DFT results

CsRbLi₄AsP [Pmm2] / r²SCAN+rVV10 / cell volume per atom 24.7 Å³/atom
ZnCu₂GeTeSe₃ [Cm] / DFT-LDA / cell volume per atom 22.3 Å³/atom
Pd₃In intermetallic [Pmmn] / r²SCAN+rVV10 / cell volume per atom 15.8 Å³/atom
Li₂AgPS₄ [I4̄2m] / optPBE-vdW / cell volume per atom 20.3 Å³/atom
RbAlPH [P6₃mc] / PET-OMat-S (machine-learned potential) / cell volume per atom 22.1 Å³/atom
Mg2CdSn2Te5 [R3m] / GGA-PBEsol / cell volume per atom 37.1 Å³/atom
GaSbO₃ [R3m] / GGA-PBEsol / cell volume per atom 12.5 Å³/atom
Te [R-3] / HSE06 hybrid DFT / cell volume per atom 38.5 Å³/atom; vs experiment: Te (P3221): volume 33.77 Å³/atom (diffraction)